Measurements on unstrained Ta3Sn (Pm-3n) find a volume of 18.36 Å³/atom (diffraction). Within PBEsol, Ta3Sn [Pm-3n] (-2.4% biaxial strain in the (001) plane) is found to have a volume per atom of 17.7 A^3/atom.

tetragonal BaYAu<sub>2</sub> [P4/mmm, No. 123] was studied in PET-OMat-S (machine-learned potential), where its volume per atom equals 27.8 A^3/atom.

Within PBEsol, trigonal SnSi<sub>5</sub>C<sub>6</sub> [P3m1, No. 156] is found to have a volume per atom of 11.2 A^3/atom.

AlB4N5 [R3m] (at 20 GPa) was studied in r2SCAN-L, where its volume per atom equals 6.4 A^3/atom.

Within rVV10, CH5NO2 [Pc] (at 3 GPa) is found to have a volume per atom of 7.6 A^3/atom.

tetragonal YTiSi [P4/nmm, No. 129] was studied in r2SCAN, where its volume per atom equals 20.6 A^3/atom.

monoclinic NaAuPbSe<sub>2</sub> [P2/c, No. 13] was studied in MACE-MPA-0 (machine-learned potential), where its volume per atom equals 28.5 A^3/atom.

Within PET-OMAD-S (machine-learned potential), monoclinic NbW<sub>4</sub>Mo [C2/m, No. 12] (at 4 gigapascals) is found to have a volume per atom of 15.7 A^3/atom.

When InVO4 (Cmcm) is measured, the volume is 13.53 Å³/atom (diffraction). orthorhombic InVO<sub>4</sub> [Cmcm, No. 63] was studied in PET-OMAD-S (machine-learned potential), where its volume per atom equals 13.6 A^3/atom.

Measurements on unstrained W (Pm-3n) find a volume of 16.42 Å³/atom (diffraction). Within PBEsol, cubic W [Pm-3n, No. 223] (+1.5% equibiaxial strain in (001)) is found to have a volume per atom of 16.3 A^3/atom.

monoclinic Y<sub>3</sub>GeTeSe [C2, No. 5] was studied in HSE06, where its volume per atom equals 26.2 A^3/atom.

Within r2SCAN+D3(BJ)-ATM, trigonal Cd<sub>3</sub>Mg<sub>3</sub>S<sub>2</sub>Se<sub>4</sub> [P3m1, No. 156] is found to have a volume per atom of 26.0 A^3/atom.

As measured, unstrained Fe3Ge (P63/mmc) has a volume of 12.21 Å³/atom (diffraction). Within optB88-vdW, D03 Fe<sub>3</sub>Ge (uniaxially strained by -1.2% along [111]) is found to have a volume per atom of 11.6 A^3/atom.

Co3NiSi8 [Pm-3m] (+1.5% biaxial strain in the (110) plane) was studied in r2SCAN, where its volume per atom equals 12.8 A^3/atom.

Within CHGNet 0.3.0 (machine-learned potential), ScAgMo2O8 [I-4m2] (at 7.5 GPa) is found to have a volume per atom of 13.1 A^3/atom.

Within r2SCAN, rhombohedral Cs<sub>4</sub>HgP<sub>2</sub> [R-3m, No. 166] is found to have a volume per atom of 45.4 A^3/atom.

Within HSE06, orthorhombic CaPd<sub>3</sub>Au<sub>2</sub> [Cmmm, No. 65] is found to have a volume per atom of 19.1 A^3/atom.

Within SevenNet-0 (machine-learned potential), Heusler TiCo<sub>2</sub>Al (+2.4% equibiaxial strain in (001)) is found to have a volume per atom of 12.6 A^3/atom.

orthorhombic ScGe [Cmcm, No. 63] was studied in LDA, where its volume per atom equals 18.0 A^3/atom.

When AlN (P63mc) is measured, the volume is 10.43 Å³/atom (diffraction). Within LDA, rock salt AlN is found to have a volume per atom of 8.1 A^3/atom.

Within LDA, hexagonal Sc<sub>2</sub>TiB<sub>6</sub> [P6/mmm, No. 191] is found to have a volume per atom of 9.1 A^3/atom.

Within PBEsol, tetragonal CuSc<sub>4</sub>AlTe<sub>8</sub> [P-42m, No. 111] is found to have a volume per atom of 33.4 A^3/atom.

monoclinic ordered ZnS0.25Se0.25Te0.5 [Cm] (under uniaxial strain of +3% in the [010] direction) was studied in PBEsol, where its volume per atom equals 24.5 A^3/atom.

In the lab, unstrained Si (Fd-3m) shows a volume of 20.02 Å³/atom (diffraction). Within WC, bct Si [I4/mmm] (+0.75% uniaxial strain along [001]) is found to have a volume per atom of 21.6 A^3/atom.